First-principles data

Within r2SCAN+rVV10, MgLi2O2 (P-3m1) is found to have an enthalpy of formation of -2.38 eV atom⁻¹.
Within r²SCAN, cubic antiperovskite PbCa3O is found to have a cell volume per atom of 22.6 Å³/atom. As measured, it has a volume of 22.77 Å³/atom (diffraction).